DFT results

compound	symmetry	method	result	lab value
As3 Bi1 Se2 Y6	#12	r2SCAN+rVV10	volume-normalized absorption cross section of a small nanosphere in water (400–700 nm) 9.9 μm²/μm³; volume-normalized absorption cross section of a small nanosphere in water (700–1350 nm) 15 μm²/μm³	-
C10H6Cl3NO2S	#2	r2SCAN+rVV10	formation energy per atom -0.16 eV per atom	-
Al1 Cr5 Ta6	#71	DFT-r2SCAN	mean atoms-in-molecules (AIM) basin volume for Ta 16.6 Å3; mean atoms-in-molecules (AIM) basin volume for Cr 13.4 Å3; mean atoms-in-molecules (AIM) basin volume for Al 12.7 Å3	-
Sb1 Sc1 Sr1	#129	r2SCAN+rVV10	saturation magnetization 0.22 T; spin polarization at EF -23 %	-
Au5 Ca1 Sc4	#123	DFT-r2SCAN	ωp 4.79 eV; rms Fermi velocity ⟨v_F²⟩^(1/2) 5.62 ×10⁵ m/s; ρ·λ 12.5 ×10⁻¹⁶ Ω m²; lowest plasma frequency ωp 3.44 eV; largest principal plasma frequency 5.34 eV; ρλ along the most favorable axis 10.4 ×10⁻¹⁶ Ω m²	-
La3 Ni1 Ru1	#59	DFT-r2SCAN	mean atoms-in-molecules (AIM) basin volume for La 26.5 Å3; mean atoms-in-molecules (AIM) basin volume for Ni 23.9 Å3; mean atoms-in-molecules (AIM) basin volume for Ru 26.9 Å3	-
tetragonal BaWO4	-	DFT-r2SCAN	shear modulus 26.2 GPa; elastic modulus 69.1 GPa; ν 0.32; calculated density 6.33 g/cc; bulk modulus (K) 62.9 GPa; elastic anisotropy (universal index) 0.63	density = 6.4 g/cm³ (tetragonal), bulk modulus = 57 GPa (scheelite, powder x-ray diffraction under pressure)
Sr2Zn3Al	Cm	DFT-r2SCAN	Vzz(Al) 0.88 ×10²¹ V/m²; η of the EFG at Al 0.18; magnitude of e²qQ/h at the Al site 3.14 MHz; highest ν_NQR(Al) 0.935 MHz	-